Simulation summary

PBEsol+SOC predicts that orthorhombic Co2PdTa [Pmmn, No. 59] has a magnetic moment per atom of 0.27 μ_B/atom. Experiment gives MoS2 (P63/mmc) an electron mass of 0.85 m_e (approximate, electron-doped surface layer, density of order 1e13 cm-2, ARPES). GFN1-xTB (tight binding) predicts that 3R-MoS2 [R3m] (+6.75% shear strain between [11-20] and [0001]) (remark: doubtful: it relaxed to a cell whose proportions differ from the given one's by over 8%) has a CBM effective mass of 0.79 mₑ. As measured, unstrained MoO3 (Pnma) has a volume of 12.69 Å³/atom (diffraction). DFT-LDA gives MoO3-II [P21/m] (-1% biaxial strain in the (001) plane) a volume of 11.8 A^3/atom. GGA-PBEsol gives tetragonal CsCuF4 [P4/mmm, No. 123] a volume of 15.6 A^3/atom. rev-vdW-DF2 gives MoOBr2 [C2/m] (at 4 GPa) a volume of 19.6 A^3/atom. r²SCAN predicts that tetragonal FeMnTi2 [P4/mmm, No. 123] (P4/mmm site ordering, fraction of unlike pairs = 33%) (remark: doubtful) has a DOS within ~0.4 eV of EF of 0.607 states/eV per atom, a spin polarization near the Fermi level of -56.68 %, a max. atomic spin moment ms of 1.560 Bohr magnetons, an orbital part of the moment on the most strongly magnetic element of 0.016 Bohr magnetons and a total energy with respect to the Fm-3m-ordered phase of -14.42 meV/atom. GGA-PBEsol gives ZrSe [P63/mmc] a θD from elastic constants of 409.4 K. EAM (force field) gives tetragonal Co3Fe3Ni2Pt2 [P4mm, No. 99] (remark: doubtful: it relaxed to a cell whose proportions differ from the given one's by over 8%) a B0 of 199 GPa. DFT-LDA gives Ir3CuZn4 [Fmmm] a theoretical bandgap of 0.00 eV. TASK predicts that rhombohedral AcCuF6 [R-3m, No. 166] (remark: not the ground state; doubtful) has a hole conductivity effective mass (directional harmonic mean) of 1.651 mₑ. MACE-MPA-0 (machine-learned potential) gives cubic Ga2Np [Fd-3m, No. 227] a volume of 19.2 A^3/atom. In experiments on AuBa (Pnma), the volume is 32.83 Å³/atom (diffraction). BEEF-vdW gives cubic AuBa [Pm-3m, No. 221] a volume of 33.4 A^3/atom. r2SCAN+D3(BJ) predicts that triclinic C18H14O2S2 [P-1, No. 2] has a theoretical bandgap of 0.93 eV. MACE-MPA-0 (machine-learned potential) gives tetragonal CuIr4NiW2 [P4/nmm, No. 129] an arithmetic mean of the Voigt and Reuss shear moduli of 140.1 GPa, a Hill-averaged Young's modulus of 366.6 GPa, a C11 of 461.2 GPa, a C12 of 262.3 GPa, a C13 of 248.2 GPa and a C33 of 429.4 GPa. GGA-PBEsol predicts that orthorhombic Al4Cu2NiPt [Pmmm, No. 47] has a volume of 13.0 A^3/atom. MACE-MPA-0 (machine-learned potential) predicts that tetragonal BaO6PbTa2 [P4/mmm, No. 123] ((001) in-plane biaxial strain of -1%) has a strain energy of 2.896 meV/atom and a mean in-plane stress σ∥ (positive = tensile) of -3.408 GPa. r2SCAN+D3(BJ)-ATM predicts that tetragonal Li10O9Zn4 [P42/nmc, No. 137] ((001) in-plane biaxial strain of +0.5%) has a volume of 9.3 A^3/atom. OFR2 gives monoclinic S4Sc4Te3 [C2/m, No. 12] a theoretical lowest direct bandgap of 1.139 eV. sX-LDA gives rhombohedral LaLiTe2 [R-3m, No. 166] a CBM effective mass of 0.34 mₑ. r²SCAN gives orthorhombic PSY [Pnma, No. 62] a volume of 19.7 A^3/atom. r²SCAN gives orthorhombic Mo2Re2TaTi [Imm2, No. 44] (at 5 GPa) a theoretical bandgap of 0.00 eV. HSE06+BSE predicts that monoclinic CaMg4O6Sr [C2/m, No. 12] ((001) in-plane biaxial strain of +1%) has a real part of the complex refractive index at 589 nm with excitonic effects of 1.935. r2SCAN+D3(BJ) gives C4H6AuF6N2P [Pa-3] (+2% uniaxial strain along [110]) (remark: doubtful: the cells may differ in a second way, such as a distortion that only some of them made, so their differences needn't come from the stated change) a CBM effective mass of 2.91 mₑ. vdW-DF-cx predicts that rhombohedral In2Ni4Sn [R-3m, No. 166] has a DOS within ~0.2 eV of EF of 0.847 states/eV per atom. GGA-PBEsol predicts that rhombohedral LaS2Tl [R-3m, No. 166] has a B0 of 46 GPa. HSE predicts that TlCrIO6 [C2] (spins up-up-down) has a max. atomic spin moment ms of 2.016 Bohr magnetons. r²SCAN predicts that tetragonal AsCsNa2Se4 [I-42m, No. 121] has a C13 of 11.60 GPa, a C33 of 24.15 GPa, a C44 of 6.15 GPa, a ν_VRH of 0.318, a speed of sound (longitudinal, polycrystalline) of 2.900 km/s and a polycrystalline transverse sound velocity of 1.497 km/s. GGA-PBEsol gives tetragonal GaGePt6 [I-42m, No. 121] ((001) in-plane biaxial strain of -0.8%) a theoretical bandgap of 0.00 eV. HSE predicts that monoclinic Se4Sn2Te2Ti [C2/m, No. 12] ((001) in-plane biaxial strain of -1%) has a theoretical bandgap of 0.00 eV. HISS gives tetragonal CrNi9Rh2 [P4/mmm, No. 123] a magnetic moment per atom of 1.08 μ_B/atom. r²SCAN predicts that monoclinic Cs2InSb [P21/m, No. 11] ([010] axis strained uniaxially by -0.5%) has a theoretical bandgap of 0.52 eV. r2SCAN+rVV10 predicts that monoclinic AsNOTh2 [Cm, No. 8] has a CBM effective mass of 0.73 mₑ.